Computed values

## gamma-TiAl (P4/mmm), +1.5% uniaxial strain along [110]
DFT-r2SCAN results
remark: without LO-TO splitting
highest-frequency Γ mode without LO–TO splitting: 316 1/cm

## WPdTe$_{3}$Se (P3m1, no. 156)
DFT-PBEsol results
remark: without LO-TO splitting
highest-frequency Γ mode without LO–TO splitting: 223 1/cm

## C10HgMn2O10 (P-1)
rVV10 results
remark: without LO-TO splitting
highest-frequency Γ mode without LO–TO splitting: 2047 1/cm

## magnesium monosulfide (MgS) (P3m1, no. 156)
DFT-PBEsol results
remark: without LO-TO splitting
highest-frequency Γ mode without LO–TO splitting: 397 1/cm
measured: MgS (Fm-3m): highest zone-centre phonon = 240 cm⁻¹ (infrared spectroscopy)

## YPd$_{2}$ (Fd$\bar{3}$m, no. 227)
PET-OMat-S (machine-learned potential) results
remark: without LO-TO splitting
highest-frequency Γ mode without LO–TO splitting: 252 1/cm

## CaYAu$_{2}$Ga$_{4}$ (Amm2, no. 38)
PET-MAD-S 1.6 (machine-learned potential) results
remark: without LO-TO splitting
highest-frequency Γ mode without LO–TO splitting: 217 1/cm

## Au$_{2}$Mg$_{3}$ (R$\bar{3}$m, no. 166)
SevenNet-l3i5 (machine-learned potential) results
remark: without LO-TO splitting
highest-frequency Γ mode without LO–TO splitting: 278 1/cm

## TiRhCuSn (F-43m)
PET-MAD-S 1.6 (machine-learned potential) results
remark: without LO-TO splitting
highest-frequency Γ mode without LO–TO splitting: 205 1/cm

## Zn$_{5}$HgS$_{4}$Se$_{2}$ (P3m1, no. 156)
Stillinger-Weber (force field) results
remark: without LO-TO splitting
highest-frequency Γ mode without LO–TO splitting: 458 1/cm

## Pb$_{2}$CdSnTe$_{4}$ (R3m, no. 160)
PET-MAD-S 1.6 (machine-learned potential) results
remark: without LO-TO splitting
highest-frequency Γ mode without LO–TO splitting: 129 1/cm

## Pt$_{2}$Pd$_{3}$ (I4/mmm, no. 139)
MACE-MPA-0 (machine-learned potential) results
remark: without LO-TO splitting
highest-frequency Γ mode without LO–TO splitting: 196 1/cm

## HgPb2ZnSeTe3 (Pmm2)
DFT-PBEsol results
remark: without LO-TO splitting
highest-frequency Γ mode without LO–TO splitting: 163 1/cm

## CsAuC$_{2}$ (P4$_{2}$/mmc, no. 131)
BLYP+D3(BJ) results
remark: without LO-TO splitting
highest-frequency Γ mode without LO–TO splitting: 1986 1/cm
measured: CsAuC2 (P4/mmm): highest zone-centre phonon = 1993 cm⁻¹ (powder, Raman)

## Pb$_{2}$VO$_{4}$ (I4/mmm, no. 139)
DFT-r2SCAN results
remark: without LO-TO splitting
highest-frequency Γ mode without LO–TO splitting: 526 1/cm

## Ta$_{3}$Cr$_{4}$ (I4/mmm, no. 139)
MACE-MPA-0 (machine-learned potential) results
remark: without LO-TO splitting
highest-frequency Γ mode without LO–TO splitting: 266 1/cm

## NiSb$_{2}$Se$_{6}$ (C2/m, no. 12)
rVV10 results
remark: without LO-TO splitting
highest-frequency Γ mode without LO–TO splitting: 260 1/cm

## Fe$_{2}$Pd$_{5}$Ni$_{3}$ (C2/m, no. 12)
MACE-MPA-0 (machine-learned potential) results
remark: without LO-TO splitting
highest-frequency Γ mode without LO–TO splitting: 222 1/cm

## Ti$_{2}$FeCo (P4/mmm, no. 123)
SevenNet-l3i5 (machine-learned potential) results
remark: without LO-TO splitting
highest-frequency Γ mode without LO–TO splitting: 258 1/cm

## MgGaAlSe$_{3}$Te (P1, no. 1)
PET-MAD-S 1.6 (machine-learned potential) results
remark: without LO-TO splitting
highest-frequency Γ mode without LO–TO splitting: 353 1/cm

## VCu$_{3}$ (P6$_{3}$/mmc, no. 194)
DFT-PBEsol results
remark: not the ground state; without LO-TO splitting
highest-frequency Γ mode without LO–TO splitting: 276 1/cm

## SrMgCr$_{2}$O$_{8}$ (I$\bar{4}$m2, no. 119)
PET-OMAD-S (machine-learned potential) results
remark: without LO-TO splitting
highest-frequency Γ mode without LO–TO splitting: 950 1/cm

## HgBeP (P6$_{3}$/mmc, no. 194)
MACE-MPA-0 (machine-learned potential) results
remark: without LO-TO splitting
highest-frequency Γ mode without LO–TO splitting: 475 1/cm

## MnCo$_{2}$Al$_{3}$ (I4/mmm, no. 139)
PET-OMat-S (machine-learned potential) results
remark: without LO-TO splitting
highest-frequency Γ mode without LO–TO splitting: 408 1/cm

## C22H32Te4 (P-1)
rVV10 results
remark: without LO-TO splitting
highest-frequency Γ mode without LO–TO splitting: 3024 1/cm

## Y$_{2}$Fe$_{3}$RuGe$_{4}$ (C222, no. 21)
MACE-MPA-0 (machine-learned potential) results
remark: without LO-TO splitting
highest-frequency Γ mode without LO–TO splitting: 229 1/cm

## CF4 (C2/c), at 4 GPa
rVV10 results
remark: without LO-TO splitting
highest-frequency Γ mode without LO–TO splitting: 1228 1/cm

## B1 yttrium(III) nitride, (110) biaxial strain, ε$_{∥}$ = +1.6%, ε$_{⊥}$ = 0
MACE-MPA-0+D3(BJ) (machine-learned potential) results
remark: without LO-TO splitting
highest-frequency Γ mode without LO–TO splitting: 198 1/cm

## CuHgGe$_{2}$P$_{3}$As (P1, no. 1)
PET-OMat-S (machine-learned potential) results
remark: without LO-TO splitting
highest-frequency Γ mode without LO–TO splitting: 347 1/cm

## LuY5Bi6 (C2/m)
PET-OMAD-S (machine-learned potential) results
remark: without LO-TO splitting
highest-frequency Γ mode without LO–TO splitting: 159 1/cm

## NbTi$_{2}$Si$_{2}$C$_{5}$ (P3m1, no. 156)
DFT-HSE06 results
remark: without LO-TO splitting
highest-frequency Γ mode without LO–TO splitting: 786 1/cm

## BeHg$_{4}$Se$_{3}$S$_{2}$ (Imm2, no. 44)
PET-OMat-S (machine-learned potential) results
remark: without LO-TO splitting
highest-frequency Γ mode without LO–TO splitting: 450 1/cm

## Cu2In5 (C2/m)
DFT-PBEsol results
remark: without LO-TO splitting
highest-frequency Γ mode without LO–TO splitting: 184 1/cm